Computed values

When C15 LaNi2 (+1.5% biaxial strain in (111), no Poisson relaxation) is calculated with PBE, the calculated bandgap is 0.00 eV. Experiment gives unstrained LaNi2 (phase not stated) a band gap of 0 eV (a metal, no gap). We ran PBEsol on γ′-Fe3NiN (uniaxially strained by -0.75% along [110]) and found that its average volume per atom is 10.4 Å³ per atom. We ran PBEsol on wurtzite CdS (starting prototype: wurtzite) and found that its E_form is -0.62 eV atom⁻¹. Measurements on CdS (P63mc) find a formation enthalpy of -161.9 kJ/mol, or -0.839 eV/atom (greenockite, 298.15 K). We ran PBEsol on GeZnO2 [Pmc21] and found that its average volume per atom is 15.1 Å³ per atom. When Rb2PbGeO4 [C2] (in the Cs2PbGeO4 lattice) is calculated with r²SCAN (remark: doubtful), the CBM effective mass is 1.71 m₀. When ZrN [P63/mmc] (-3% biaxial strain in the (0001) plane) is calculated with PET-OMat-S (machine-learned potential), the average volume per atom is 11.6 Å³ per atom. As measured, unstrained ZrN (Fm-3m) has a volume of 11.99 Å³/atom (diffraction). When HfSnSe4 [P-3m1] is calculated with rev-vdW-DF2, the single-crystal elastic constant C33 is 33.96 GPa, the single-crystal elastic constant C44 is 8.64 GPa and the polycrystalline Poisson's ratio ν (Hill average) is 0.248. We ran HSE06 on a sheet of ScGe2SbSe5 (-3% biaxial strain in its plane) (remark: doubtful) and found that its ionisation energy is 4.49 eV. We ran SevenNet-l3i5 (machine-learned potential) on Ag2PdSn [Pm] and found that its average volume per atom is 18.3 Å³ per atom. When Ba2NdSbO6 [R-3] (uniaxially strained by -1.2% along [0001]) is calculated with PBEsol, the average volume per atom is 15.5 Å³ per atom. In experiments on unstrained Ba2NdSbO6 (Fm-3m), the volume is 15.59 Å³/atom (diffraction). When YAlN2 [R-3m] is calculated with PET-MAD-S 1.6 (machine-learned potential), the single-crystal elastic constant C44 is 115.6 GPa, the polycrystalline Poisson's ratio ν (Hill average) is 0.261, the longitudinal sound speed in the polycrystalline material is 7.911 km/s, the transverse elastic wave velocity in the polycrystal is 4.499 km/s and the θ_D from the mean sound velocity is 661.9 K. We ran PBE+D3(BJ) on AlCl3 [C2/m] (+1% uniaxial strain along [010]) and found that its energy relative to the unstrained structure is 0.418 meV per atom and its uniaxial tensile stress (negative in compression) is 0.656 GPa. We ran PBE on FeNi [P4/mmm] (on the lattice of FePd) and found that its net magnetic moment μ is 1.74 μB per atom. Experimentally, unstrained Fe0.5Ni0.5 (alloy, Fm-3m) has a saturation moment per atom of 1.65 μB (magnetisation). We ran PBEsol on Fe2Mn [I4/mmm] (uniaxially strained by -3% along [110]) (remark: doubtful) and found that its strain averaged over the two transverse directions is 1.451 %. When cubic CaFeO3 is calculated with r²SCAN, the electronic DOS in a window of about ±0.2 eV centered on the Fermi energy is 0.178 states/eV per atom, the spin polarization near E_F is -11.65 % and the highest spin magnetic moment among all atomic sites is 3.161 μ_B. In the lab, CaFeO3 (Pnma) shows an ordered moment of 3.5 μB (for Fe, the larger of two Fe moments, in a spiral model, at 15 K, by neutron diffraction, on a powder). We ran PBE on Ti4CN3 [P4/mmm] (uniaxially strained by -1% along [001]) and found that its unit-cell edge length a is 3.024 Å, its c is 8.460 Å, its D_calc is 5.270 g/cm^3, its mean nearest-neighbour distance is 2.106 Å, its shortest N–neighbor distance in the first coordination shell is 2.098 Å and its distance from nitrogen to the furthest atom in its first coordination sphere is 2.138 Å. When hexagonal-diamond Ge [P63/mmc] (+2% uniaxial strain along [11-20]) is calculated with rev-vdW-DF2, the average volume per atom is 24.5 Å³ per atom. Measurements on unstrained Ge (Fd-3m) find a volume of 22.64 Å³/atom (298 K, diffraction). We ran SevenNet-0 (machine-learned potential) on wurtzite ZnSe and found that its average volume per atom is 23.7 Å³ per atom. In experiments on it, the volume is 22.39 Å³/atom (diffraction). We ran PBEsol on WC-type NbN [P-6m2] ([1-100], [11-20] shear strain component = +3.6%) and found that its frequency of the lowest Γ-point optical mode (negative values denote imaginary frequencies) is 523.2 cm^-1. We ran rVV10 on ScB3N4 [P-6m2] (in the AlB3N4 lattice) (remark: doubtful) and found that its electronic DOS in a window of about ±0.2 eV centered on the Fermi energy is 0.172 states/eV per atom. We ran PBEsol on TaNbN2 [Pm] and found that its average volume per atom is 11.2 Å³ per atom. When MgI2 [R-3m] (+3% biaxial strain parallel to (0001)) is calculated with PET-OMat-S+D3(BJ) (machine-learned potential), the energy relative to the unstrained structure is 10.55 meV per atom and the mean in-plane stress σ_∥ (positive = tensile) is 1.564 GPa. We ran MACE-MPA-0 (machine-learned potential) on In2ScLaO6 [P-6m2] and found that its single-crystal elastic constant C44 is 27.19 GPa and its polycrystalline Poisson's ratio ν (Hill average) is 0.434. We ran r²SCAN on Nb3S4 [P63/m] (remark: doubtful) and found that its electronic DOS in a window of about ±0.4 eV centered on the Fermi energy is 0.352 states/eV per atom.